Computed values

Calculations on HfBaP<sub>2</sub> in R-3m with r2SCAN meta-GGA yield a lattice constant a of 3.965 Å, a lattice constant c of 21.66 Å, a density of 6.381 g/cm³ and a mean distance to the nearest neighbour of 2.809 Å.
Calculations on Al<sub>4</sub>NiCuRh<sub>6</sub> in I4/mmm with DFT (PBEsol) yield a lattice constant a of 4.190 Å, a lattice constant c of 17.61 Å, a density of 9.106 g/cm³, a mean distance to the nearest neighbour of 2.542 Å, a shortest distance from Al to its first shell of neighbours of 2.526 Å and a longest distance from Al to its first shell of neighbours of 3.047 Å.
Calculations on PdPtHf<sub>4</sub> in P4/mmm (+1.5% (001) biaxial strain) with r2SCAN meta-GGA yield a lattice constant a of 3.332 Å, a lattice constant c of 10.45 Å, a density of 14.53 g/cm³, a mean distance to the nearest neighbour of 2.876 Å, a shortest distance from Hf to its first shell of neighbours of 2.867 Å and a longest distance from Hf to its first shell of neighbours of 3.593 Å.
Calculations on C18H16Cl2N4Pd in P-1 (at 1 GPa) with HSE06+D3 yield a lattice constant a of 6.919 Å, a lattice constant b of 7.629 Å, a lattice constant c of 9.312 Å, a density of 1.902 g/cm³, a mean distance to the nearest neighbour of 1.201 Å and a shortest distance from Cl to its first shell of neighbours of 2.293 Å. Measurements on C18H16Cl2N4Pd (P-1) find a = 7.166, b = 7.916, c = 9.529 Å (293 K, X-ray diffraction, on the paper's own axes).
With r2SCAN meta-GGA, we obtain for Zn<sub>6</sub>AgCuMg in Cm (+0.75% (010) biaxial strain) a lattice constant a of 8.738 Å, a lattice constant b of 3.890 Å, a lattice constant c of 8.232 Å, a density of 7.386 g/cm³, a mean distance to the nearest neighbour of 2.665 Å and a shortest distance from Mg to its first shell of neighbours of 2.736 Å.
Calculations on GaAl<sub>3</sub>Au<sub>2</sub>Rh<sub>4</sub>Mn<sub>2</sub>Ti<sub>4</sub> in Fmm2 (uniaxially strained by -3% along [010]) with r2SCAN meta-GGA yield a lattice constant a of 8.482 Å, a lattice constant b of 8.238 Å, a lattice constant c of 12.87 Å, a density of 9.291 g/cm³, a mean distance to the nearest neighbour of 2.561 Å and a shortest distance from Al to its first shell of neighbours of 2.556 Å.
With HSE06 hybrid DFT, we obtain for CdPb<sub>4</sub>Se<sub>2</sub>Te<sub>3</sub> in R3m a lattice constant a of 4.445 Å, a lattice constant c of 54.30 Å, a density of 7.945 g/cm³ and a mean distance to the nearest neighbour of 3.096 Å.
With HSE06 hybrid DFT, we obtain for TiCaGeO<sub>5</sub> in C2/c a lattice constant a of 6.703 Å, a lattice constant b of 8.876 Å, a lattice constant c of 7.149 Å, a density of 4.112 g/cm³, a mean distance to the nearest neighbour of 1.849 Å and a β of the conventional cell of 114.0 °.
Calculations on BiSnS in C2/m with r2SCAN+rVV10 yield a lattice constant a of 15.31 Å, a lattice constant b of 3.521 Å, a lattice constant c of 7.385 Å, a density of 6.597 g/cm³, a mean distance to the nearest neighbour of 2.609 Å and a β of the conventional cell of 114.6 °.
With DFT (PBEsol), we obtain for Ga<sub>3</sub>Al<sub>3</sub>Mn<sub>2</sub> in C222 (-2.4% (001) biaxial strain) a lattice constant a of 5.147 Å, a lattice constant b of 7.723 Å, a lattice constant c of 5.358 Å, a density of 6.238 g/cm³, a mean distance to the nearest neighbour of 2.573 Å and a shortest distance from Mn to its first shell of neighbours of 2.573 Å.
With rVV10, we obtain for C4H10Se in P21 (at 3 GPa) a lattice constant a of 4.987 Å, a lattice constant b of 4.736 Å, a lattice constant c of 10.08 Å, a density of 1.934 g/cm³, a mean distance to the nearest neighbour of 1.149 Å and a shortest distance from Se to its first shell of neighbours of 1.490 Å.
With r2SCAN meta-GGA, we obtain for Al<sub>3</sub>Ni<sub>2</sub>Co in P-3m1 a lattice constant a of 4.033 Å, a lattice constant c of 4.942 Å, a density of 6.136 g/cm³ and a mean distance to the nearest neighbour of 2.450 Å.